Computed values

We ran TASK on Hf3S2Se3Te in #156 ((0001) plane strained biaxially by -1.6%) and found that its D(E) averaged from about 0.2 eV below to about 0.2 eV above EF is 0.137 states/eV per atom.
We ran mBEEF on ZrGe2CuN in #123 and found that its D(E) averaged from about 0.2 eV below to about 0.2 eV above EF is 0.314 states/eV per atom.
We ran r²SCAN on In2Al3P3Sb2 in #160 (lattice fixed to that of Ga2Al3P3Sb2) and found that its D(E) averaged from about 0.2 eV below to about 0.2 eV above EF is 0.059 states/eV per atom.
We ran rev-vdW-DF2 on TiCu2Ga in P63/mmc and found that its D(E) averaged from about 0.2 eV below to about 0.2 eV above EF is 0.499 states/eV per atom.
When Mn2CoSn in #216 (+1.2% strain applied along the [111] axis) is calculated with HSE03, the D(E) averaged from about 0.2 eV below to about 0.2 eV above EF is 0.523 states/eV per atom, the electron spin polarization in an energy window around EF is -49.94 %, the largest atomic spin magnetic moment is 4.045 Bohr magnetons, the strain energy is 1.095 meV/atom and the stress along the uniaxial loading direction (positive for tension) is 1.601 GPa.
We ran r²SCAN on In5N2PAs2 in R3m (+0.8% biaxial strain in the (0001) plane) and found that its D(E) averaged from about 0.2 eV below to about 0.2 eV above EF is 0.077 states/eV per atom, its strain energy is 1.222 meV/atom and its average in-plane normal stress (+ tensile, − compressive) is 1.060 GPa.
When TiWC2 in R3m is calculated with HSE06, the D(E) averaged from about 0.2 eV below to about 0.2 eV above EF is 0.036 states/eV per atom.
When In2AsAlSb4 in #6 is calculated with LDA, the D(E) averaged from about 0.2 eV below to about 0.2 eV above EF is 0.091 states/eV per atom.
When Pt2CuZn in #225 is calculated with LDA, the D(E) averaged from about 0.2 eV below to about 0.2 eV above EF is 0.168 states/eV per atom and the average Fermi velocity is 9.981 10⁵ m/s.
We ran LAK on white tin (tin) ((100) plane strained biaxially by +0.8%) and found that its D(E) averaged from about 0.2 eV below to about 0.2 eV above EF is 0.483 states/eV per atom, its average Fermi velocity is 12.41 10⁵ m/s, its strain energy is 0.954 meV/atom and its average in-plane normal stress (+ tensile, − compressive) is 0.615 GPa.
We ran optB86b-vdW+SOC on L12 PtPd3 and found that its D(E) averaged from about 0.2 eV below to about 0.2 eV above EF is 1.796 states/eV per atom.
We ran LDA (VWN) on VRuRhPt in #47 and found that its D(E) averaged from about 0.2 eV below to about 0.2 eV above EF is 0.602 states/eV per atom and its average Fermi velocity is 4.633 10⁵ m/s.
When SrPbP in #129 is calculated with PBEsol, the D(E) averaged from about 0.2 eV below to about 0.2 eV above EF is 0.262 states/eV per atom, the G_VRH is 22.84 GPa, the Young's modulus (Voigt–Reuss–Hill average) is 58.05 GPa, the elastic modulus C11 is 70.57 GPa, the elastic modulus C12 is 46.41 GPa and the elastic modulus C13 is 14.38 GPa.
We ran r²SCAN on CoPt2NiSi2 in #160 (+1.5% biaxial strain in (0001), no Poisson relaxation) and found that its D(E) averaged from about 0.2 eV below to about 0.2 eV above EF is 0.345 states/eV per atom, its strain energy is 9.332 meV/atom and its average in-plane normal stress (+ tensile, − compressive) is 7.018 GPa.
We ran mBEEF on Pt3Cu2 in #166 (external pressure of 16 GPa) (remark: doubtful: the average over energy may be far from the value at the Fermi level itself, and can even change the other way) and found that its D(E) averaged from about 0.2 eV below to about 0.2 eV above EF is 0.711 states/eV per atom.
We ran LDA on LaTiCu2Ga in #119 (lattice fixed to that of LaTiIr2Ga) and found that its D(E) averaged from about 0.2 eV below to about 0.2 eV above EF is 0.907 states/eV per atom.
We ran LDA on tetracobalt nitride (Co4N) in #221 ((001) plane strained biaxially by +1.6%) and found that its D(E) averaged from about 0.2 eV below to about 0.2 eV above EF is 1.453 states/eV per atom, its electron spin polarization in an energy window around EF is -75.59 % and its largest atomic spin magnetic moment is 1.858 Bohr magnetons. Measurements on Co4N (Pm-3m) find an ordered moment of 1.43 μB (film, for Co, 300 K, XMCD).
When Ta4Cr3 in P6/mmm is calculated with PBEsol, the D(E) averaged from about 0.2 eV below to about 0.2 eV above EF is 0.778 states/eV per atom.
When 211 MAX phase vanadium aluminum carbide ((11-20) plane strained biaxially by -1.5%) is calculated with HSE06, the D(E) averaged from about 0.2 eV below to about 0.2 eV above EF is 0.408 states/eV per atom, the strain energy is 6.761 meV/atom and the average in-plane normal stress (+ tensile, − compressive) is -5.727 GPa.
When TaCr2SiC4 in P3m1 (at 4.5 GPa) is calculated with TPSS, the D(E) averaged from about 0.2 eV below to about 0.2 eV above EF is 0.291 states/eV per atom, the electron spin polarization in an energy window around EF is -10.83 % and the largest atomic spin magnetic moment is 1.885 Bohr magnetons.
When RhSn2 in #225 ((001) plane strained biaxially by +2%) is calculated with PBEsol, the D(E) averaged from about 0.2 eV below to about 0.2 eV above EF is 0.396 states/eV per atom, the average Fermi velocity is 8.068 10⁵ m/s, the strain energy is 7.944 meV/atom and the average in-plane normal stress (+ tensile, − compressive) is 3.085 GPa.
When Ni3AuSn2 in #164 is calculated with MS0, the D(E) averaged from about 0.2 eV below to about 0.2 eV above EF is 0.392 states/eV per atom.
We ran PBEsol on Nb2VAu2 in I4/mmm and found that its D(E) averaged from about 0.2 eV below to about 0.2 eV above EF is 0.749 states/eV per atom, its G_VRH is 48.51 GPa, its Young's modulus (Voigt–Reuss–Hill average) is 134.6 GPa, its elastic modulus C11 is 254.0 GPa, its elastic modulus C12 is 171.3 GPa and its elastic modulus C13 is 169.2 GPa.
We ran r²SCAN on zirconium disilicide (ZrSi2) in #180 and found that its D(E) averaged from about 0.2 eV below to about 0.2 eV above EF is 0.403 states/eV per atom and its total-energy difference E − E_Cmcm is 167.5 meV/atom.